1. monoclinic Au5BrCl4 (space group C2/m): r2SCAN+D4 V/N 25.8 Å³/atom
2. orthorhombic AgVO3 (space group Pbcm): DFT (PBE) V/N 14.1 Å³/atom; vs measured: AgVO3 (C2/c): volume = 14.08 Å³/atom (diffraction)
3. monoclinic La2NiFeO6 (space group C2/m): PBE+U V/N 12.3 Å³/atom
4. MoSiI2Br5 (space group P21): r2SCAN+U+rVV10 V/N 34.5 Å³/atom
5. double perovskite Sr2CuOsO6: r2SCAN meta-GGA V/N 12.3 Å³/atom
6. TiMn2Si6 (space group C222): r2SCAN meta-GGA V/N 12.3 Å³/atom
7. tetragonal LiLuSe2 (space group P4/mmm): HSE06 hybrid DFT V/N 21.9 Å³/atom
8. cubic Ba2YMoO6 (space group Fm-3m): r2SCAN meta-GGA V/N 14.8 Å³/atom
9. monoclinic SnMo2F8 (space group Cm): r2SCAN+U V/N 18.2 Å³/atom
10. cubic LiDyPb (space group F-43m): r2SCAN meta-GGA V/N 24.0 Å³/atom
11. monoclinic CsNbBr6 (space group C2/c): r2SCAN+rVV10 V/N 32.4 Å³/atom
12. hexagonal Nd3MnAlS7 (space group P63): r2SCAN meta-GGA V/N 22.2 Å³/atom
13. monoclinic TiSnS3 (space group P21/c): r2SCAN+rVV10 V/N 22.5 Å³/atom
14. monoclinic BaF2 (space group P21/m): DFT (PBE) V/N 18.9 Å³/atom; vs measured: BaF2 (Fm-3m): volume = 19.86 Å³/atom (diffraction)
15. AgGd3O6 (space group P-1): r2SCAN+rVV10 V/N 13.9 Å³/atom
16. hexagonal TlBa2O3Br (space group P63/mmc): r2SCAN meta-GGA V/N 23.8 Å³/atom